DFT results

Crystal	Space group	Case	experiment	Theory	Remark	Result
Nb3C	Cmcm	-	-	HSE12s	-	theoretical E_gap 0.0 eV
HfNb4	R-3m	on the lattice of TiNb4	-	OFR2	-	theoretical E_gap 0.0 eV
Ag1 Ni2 Zn1	P4/mmm	at 6 gigapascals	-	SOGGA	-	volume 12 Å³/atom
Ge1 Pb2 Si1	P3m1	-	-	DFT-r2SCAN	-	volume 30 Å³/atom
Ga2InNSb2	Imm2	-	-	DFT (LDA)	-	volume 23 Å³/atom
Ga1 Pd1 Pt2	P4/mmm	-	-	LAK	-	density of states within about 0.2 eV of the Fermi energy 0.466 states/eV per atom; average Fermi velocity 6.862 10⁵ m/s
Mo1 O4 W1	Cmmm	-2.25% strain along [001], no Poisson relaxation	-	TPSS	-	density of states within about 0.2 eV of the Fermi energy 0.257 states/eV per atom
PdCoO2 delafossite	-	-	a = 2.831, c = 17.746 Å (delafossite 3R, hexagonal setting, powder X-ray diffraction)	DFT-r2SCAN	-	calculated density 8.013 g/cm3; average nearest-neighbor distance 1.919 Å; unit cell dimension a 2.825 Å; length of lattice vector c 17.75 Å; ⟨d⟩ from the Pd site to its 2 NNs 1.999 Å
Li2CdGeSe2Te2	C2	-	-	vdW-DF3-opt2	doubtful: it includes the strain energy of another functional's geometry	ΔEf -0.6 eV atom⁻¹
In2 O8 P1 W1	Cmmm	-	-	DFT-r2SCAN	-	ΔEf -1.9 eV atom⁻¹
Cu3 Li1 S4 Ti1	P-43m	-	band gap 2.23 eV (powder, diffuse reflectance)	HISS	-	theoretical E_gap 3.0 eV
Ag1 Al4	C2/m	lattice fixed to that of AgZn4	-	DFT-HSE06	-	theoretical E_gap 0.0 eV
Al2 Mn5	R-3m	-	-	DFT (LDA)	-	net magnetization 0.1 μ_B/atom
Br5 K2 Sb1	C2	-	-	DFT (LDA)	-	orientationally averaged effective hole mass (harmonic average) 1.325 m_0
Hf3 Pd1 Ru2	P4/mmm	-	-	DFT-PBEsol	-	volume 17 Å³/atom
Bi1 O6 Sb1 Sr2	C2/m	-	-	r2SCAN+D4	-	orientationally averaged effective hole mass (harmonic average) 1.004 m_0; frequency of the highest optical mode at Γ in the computed cell 688.5 cm⁻¹